Calculated properties

| Formula | Symmetry | System | Method | Remark | Result | experiment |
|---|---|---|---|---|---|---|
| scandium aluminum arsenide Sc2AlAs3 | P-6m2 | - | PET-MAD-S 1.6 (machine-learned potential) | - | formation enthalpy -0.99 eV/atom | - |
| EuCo2Al9 intermetallic | P6/mmm | uniaxially strained by +1.5% along [1-100] | PBE | - | cell length a 7.957 angstrom; lattice parameter c 3.866 angstrom; density 4.056 g/cc; ⟨d_NN⟩ 2.514 angstrom; min. Eu–1NN distance 3.482 angstrom; maximum first-shell Eu–neighbour separation r_max 3.978 angstrom | unstrained EuCo2Al9 (P6/mmm): a = 7.865, c = 3.898 Å (293 K, diffraction) |
| InGaAlN3 | Cc | - | PET-OMAD-S (machine-learned potential) | - | incompressibility 168 GPa | - |
| PtNi2 | I4/mmm | +0.8% uniaxial strain along [110] | PET-OMat-S (machine-learned potential) | - | cell volume per atom 12.6 Å³/atom | - |
| chromium niobium sulfide CrNbS4 | Cmmm | - | PBEsol | doubtful | maximum local spin moment 2.249 μ_B | - |
| spinel HgCr2S4 | - | uniaxially strained by +0.5% along [001] | PBEsol | - | net magnetic moment μ 0.85 μB/atom | unstrained HgCr2S4 (spinel, Fd-3m): saturation moment per atom 0.764 μB |
| In4As3Sb | Amm2 | ε_biax = -4.5% in the (001) plane | HSE06 | doubtful: the step to a band edge, which was taken from another method's bands, may not hold here | calculated electronic band gap 0.00 eV | - |
| Cd5S2SeTe2 | I-4m2 | - | PET-OMAD-S (machine-learned potential) | - | lowest optical phonon frequency at Γ (imaginary shown as negative) 30.23 1/cm | - |
| silver cobalt gallium fluoride AgCoGaF6 | P321 | - | PBE+U | - | maximum local spin moment 2.810 μ_B | - |
| WMoS3Se | Cm | ε_biax = +0.75% in the (100) plane | HSE06@PBE | - | calculated direct band gap 1.952 eV | - |
| cesium sodium indium fluoride Cs2NaInF6 | Fm-3m | - | PW91 | - | incompressibility 38 GPa | - |
| Be4TeSe3 | P-43m | - | PBEsol | - | harmonic average of the effective mass of holes over crystal directions 0.323 m_0 | - |
| magnesium cadmium zinc telluride MgCdZn2Te4 | Pm | - | PBEsol | - | cell length a 7.637 angstrom; cell parameter along the b axis 4.423 angstrom; lattice parameter c 7.720 angstrom; density 5.244 g/cc; ⟨d_NN⟩ 2.672 angstrom; conventional unit-cell parameter β 109.2 degrees | - |
| In2PAs | R3m | - | GFN1-xTB (tight binding) | - | G_VRH 19.17 GPa; VRH Young's modulus 51.99 GPa; relative energy E_rel (reference: P3m1 structure) -6.61 meV atom⁻¹; Hill-averaged Poisson ratio 0.356; Vickers hardness (empirical model) 2.895 GPa; speed of sound (longitudinal, polycrystalline) 4.094 km/s | - |
| cubic Cs2SnBr6 | - | - | revPBE | - | calculated electronic band gap 1.70 eV | - |
| tungsten molybdenum sulfide WMoS4 | - | ultrathin sheet, uniaxial strain ε_yy = +3%, y in-plane and ⊥ shortest lattice vector | LDA | - | CBM depth below vacuum 4.43 eV | - |
| barium zirconium oxide BaZr2O5 | C2/m | - | LDA+U | - | harmonic average of the effective mass of holes over crystal directions 3.518 m_0 | - |
| wurtzite SiGe | - | ε_biax = +4.5% in the (0001) plane | SCAN | - | cell volume per atom 22.8 Å³/atom | - |
| Al5P2As3 | R3m | - | rev-vdW-DF2 | - | harmonic average of the effective mass of holes over crystal directions 0.305 m_0; G_VRH 43.33 GPa; VRH Young's modulus 108.6 GPa; second-order elastic constant C11 139.2 GPa; second-order elastic constant C12 44.66 GPa | - |
| Ti5SiN8 | F-43m | - | SevenNet-0+D3(BJ) (machine-learned potential) | - | lowest optical phonon frequency at Γ (imaginary shown as negative) 79.66 1/cm | - |
| magnesium bromide MgBr2 | R-3m | - | PBE+D3(BJ) | - | G_VRH 11.28 GPa; VRH Young's modulus 28.59 GPa; second-order elastic constant C11 60.98 GPa; second-order elastic constant C12 16.42 GPa; second-order elastic constant C13 7.02 GPa | - |
| antifluorite Na2Se | Fm-3m | -1% uniaxial strain along [001] | PBE | - | density 2.610 g/cc; ⟨d_NN⟩ 2.956 angstrom; min. Se–1NN distance 2.956 angstrom; maximum first-shell Se–neighbour separation r_max 2.956 angstrom; average lateral strain 0.247 % | unstrained Na2Se (C1, Fm-3m): density 2.625 g/cm³ |
| WC-type MoP | - | at 10 GPa | PBE | - | cell length a 3.187 angstrom; lattice parameter c 3.168 angstrom; density 7.565 g/cc; ⟨d_NN⟩ 2.428 angstrom; min. Mo–1NN distance 2.428 angstrom; maximum first-shell Mo–neighbour separation r_max 2.428 angstrom | MoP (P-6m2) at ambient pressure: density 7.271 g/cm³ (X-ray); MoP (WC type, P-6m2) at ambient pressure: a = 3.23, c = 3.2 Å |
| magnesium zinc sulfide Mg6ZnS7 | R-3m | - | PBE | - | cell volume per atom 17.6 Å³/atom | - |
| NbMo3 | R-3m | - | MACE-MPA-0 (machine-learned potential) | - | formation enthalpy -0.07 eV/atom | - |
| potassium lanthanum titanium oxide KLaTi2O6 | Amm2 | - | PBEsol | - | cell volume per atom 11.8 Å³/atom | - |
| barium lead titanium oxide BaPbTi2O6 | P4/mmm | at 10 GPa | optB88-vdW | - | cell volume per atom 12.1 Å³/atom | - |
| YLuAl6O12 | P1 | - | PBE | doubtful | harmonic average of the effective mass of holes over crystal directions 3.548 m_0 | - |
| SiGeC14 | Imm2 | ε_biax = +3% in the (001) plane | PBE | - | cell volume per atom 7.5 Å³/atom | - |
| Ga5P3As2 | R3m | - | MACE-MPA-0 (machine-learned potential) | - | second-order elastic constant C44 36.15 GPa | - |
| Nb3V3Sn2 intermetallic | R32 | ε_biax = +1.6% in the (0001) plane | LDA | - | cell volume per atom 16.4 Å³/atom | - |
| TiWO5 | Amm2 | +3% biaxial strain in the (010) plane, other dimensions held | LDA | doubtful: the cell's symmetry or starting geometry may have kept it from a lower structure | calculated electronic band gap 0.00 eV | - |